Within DFT (r2SCAN), YRhAl4Ge2 in R-3m, #166 is found to have a formation enthalpy of -0.7 eV per atom.
Within r2SCAN+U, FeScF5 in P21/c, #14 is found to have a per-atom electron population of the occupied Fe(3d) states of 6.1, a mean energy of the filled iron 3d states measured from the valence band edge of -3.23 eV, a per-atom electron population of the occupied Sc(3d) states of 1.0, a mean energy of the filled scandium 3d states measured from the valence band edge of -5.69 eV, a per-atom electron population of the occupied F(2p) states of 5.6 and a mean energy of the filled fluorine 2p states measured from the valence band edge of -4.98 eV.
V2Rh9Pt in P4/mmm was studied in DFT (r2SCAN), where its atomic volume equals 14 Å^3/atom.
CuBSe2 in C2/m, #12 was studied in DFT (r2SCAN), where its reflectivity (450 nm) equals 17 %, its reflectivity (550 nm) equals 18 %, its reflectivity (633 nm) equals 38 % and its reflectivity (650 nm) equals 40 %.
Within DFT (r2SCAN), CrNi6Pt2 in C2/m, #12 is found to have a mean Bader effective charge QB of Cr of 1.01 e, a mean Bader effective charge QB of Ni of 0.09 e and a mean Bader effective charge QB of Pt of -0.78 e.
Ba2Pd in Pnnm, #58 was studied in DFT (r2SCAN), where its optical absorption per unit volume of a small spherical particle in water between 400 and 700 nm equals 35 μm²/μm³ and its optical absorption per unit volume of a small spherical particle in water between 700 and 1350 nm equals 6.7 μm²/μm³.
Within r2SCAN+rVV10, MgTe in P63/m, #176 is found to have an atomic volume of 40 Å^3/atom. When MgTe (P63mc) is measured, the volume is 32.42 Å³/atom (diffraction).
Y3Rh in Pnma, #62 was studied in DFT (r2SCAN), where its mean Bader effective charge QB of Y equals 0.97 e and its mean Bader effective charge QB of Rh equals -2.90 e.